Computed values

Compound & Space group & Case & Method & Remark & Volume [Å³/atom] & experiment \\
\hline
hexagonal Au & P6/mmm & - & LDA & - & 17.7 & Au (Fm-3m): volume = 16.88 Å³/atom (293 K, diffraction) \\
trigonal Al2TiLa3O9 & P-3m1 & at 3 GPa & r²SCAN & - & 11.2 & - \\
cubic ZnCa2Ge & Fm-3m & - & AM05 & - & 23.2 & - \\
tetragonal Bi2PbMg & P4/mmm & - & PET-OMat-S (machine-learned potential) & - & 29.7 & - \\
monoclinic Cr2Na2O7 & C2/m & - & GGA-PBEsol & - & 14.9 & Cr2Na2O7 (P-1): volume = 14.51 Å³/atom (diffraction) \\
rhombohedral In2CoFe4 & R-3m & -0.75% [0001] uniaxial strain & PET-OMat-S (machine-learned potential) & - & 13.9 & - \\
BaCaCu4O6 & P21/m & - & r²SCAN+rVV10 & - & 13.7 & - \\
tetragonal Sr3AsClBr2 & P4/mmm & - & GGA-PBEsol & - & 33.0 & - \\
B2 Mo0.5W0.5 & - & - & GGA-PBEsol & - & 15.5 & - \\
Xe & Im-3m & at 4 GPa & PET-OMat-S+D3(BJ) (machine-learned potential) & - & 40.8 & - \\
tetragonal InAuGeSe4 & I-4 & - & WC & - & 25.7 & - \\
tetragonal CuRbC2 & P42/mmc & - & LDA & doubtful: it relaxed to a cell whose proportions differ from the given one's by over 8% & 22.0 & volume = 25.13 Å³/atom (diffraction) \\
trigonal Pd2PtCoSi5 & P3m1 & +1.5% [0001] uniaxial strain & r²SCAN & - & 15.3 & - \\
Te2PtS6 & C2/m & - & rev-vdW-DF2 & - & 23.3 & - \\
tetragonal NiPt2Y & P4/mmm & - & BEEF-vdW & - & 16.9 & - \\
rhombohedral GaHfS2 & R-3m & - & optB88-vdW & - & 24.1 & - \\
monoclinic Ti4B2SnPb & P2/m & - & r²SCAN & - & 16.4 & - \\
tetragonal NpBr4 & I41/amd & - & r²SCAN & - & 31.8 & - \\
monoclinic ordered Si0.5Ge0.5O2 & P21/c & - & MACE-MPA-0 (machine-learned potential) & - & 8.9 & - \\
cubic TaMnSr2O6 & Fm-3m & - & SevenNet-l3i5 (machine-learned potential) & - & 13.0 & - \\
trigonal VMnKF6 & P312 & - & r²SCAN & - & 15.9 & - \\
cubic GaCo2Ge & Fm-3m & - & PET-OMat-S (machine-learned potential) & - & 12.2 & - \\
BaCaCd2Bi4 & Imma & - & r²SCAN & - & 32.3 & - \\
MgLu2S3 & P-3m1 & - & r²SCAN & - & 18.9 & - \\
trigonal Pb6GeSi5 & P3m1 & - & SOGGA & - & 29.1 & - \\
tetragonal Y4Eu4Ba & I4/mmm & - & r²SCAN & - & 38.8 & - \\
rhombohedral CaGe2P2 & R-3m & - & rev-vdW-DF2 & - & 20.8 & - \\
rhombohedral ordered Hg0.8Cd0.2Se0.4Te0.6 & R3m & - & r²SCAN & - & 33.0 & - \\
monoclinic CoCaS2O8 & C2/m & +1% [100] uniaxial strain & HSE & - & 12.6 & - \\
trigonal Ga2V3HfC2 & P3m1 & - & PET-OMAD-S (machine-learned potential) & - & 12.6 & - \\
monoclinic Bi2Sc2Sb2Se9 & Cm & - & r²SCAN+D3(BJ) & - & 27.0 & - \\
ZrMo3S8 & Imm2 & -1% biaxial strain in the (010) plane & rev-vdW-DF2 & - & 18.4 & - \\